DFT-HSE06 run on hexagonal trisodium bismuthide(10-10) surface in P6_3/mmc, film thickness 4.7 Å finished: theoretical minimum direct band gap = 0.600 eV [experiment: Na3Bi (P63/mmc): band gap = 0.3 eV (film, 2 layers, 5 K, scanning tunnelling spectroscopy)]
HSE06@PBE run on stishovite (silicon dioxide) in P4_2/mnm, (110) surface plane, film thickness 8.9 Å finished: ionisation energy = 9.1 eV [experiment: SiO2 (amorphous): ionisation energy = 9.4 eV]
TPSS run on zirconium titanate, (001)-oriented film, ~8 Å slab cut parallel to {001} of the tetragonal parent structure, with Se occupying the outermost O sites finished: theoretical energy gap = 1.1 eV
DFT-r2SCAN run on HfWC in P3m1, (11-20) surface, 4.6 Å film finished: work function φ = 3.5 eV
DFT-PBEsol run on GeSb2Se2Te2, 2D form (remark: doubtful) finished: ionisation energy = 5.8 eV
optB88-vdW run on lithium niobite in P6_3/mmc, Cl_O center, 1-in-16 replacement (remark: doubtful: it includes the strain energy of another functional's geometry) finished: substitution energy = 5.4 eV
DFT-PBEsol run on Sn2GeSiO8 in Cmm2, neutral Va_O center (site 1 of 4), periodic cell with 24 atoms (remark: doubtful: the result may have an error that comes from the set-up or the analysis) finished: avg. 1NN radial relaxation around the defect (+ outward, − inward) = 0.222 Å
DFT (LDA) run on body-centered cubic molybdenum(001) surface, film thickness 9.5 Å finished: work function φ = 4.2 eV [experiment: work function = 4.53 eV (bcc, single crystal, (001) face)]
DFT (LDA) run on Fe2CoNi(110) surface in P4/mmm, film thickness 4.0 Å finished: work function φ = 5.2 eV
DFT-r2SCAN run on Al2AsSb(11-20) surface in R3m, film thickness 8.4 Å finished: electron affinity χ = 4.1 eV
DFT-r2SCAN run on CaBi2(001) surface in Cmcm, film thickness 4.5 Å finished: work function φ = 4.0 eV
DFT-PBE run on zinc-blende AlP in F-43m, (110) surface, 3.9 Å film finished: ionisation energy = 6.1 eV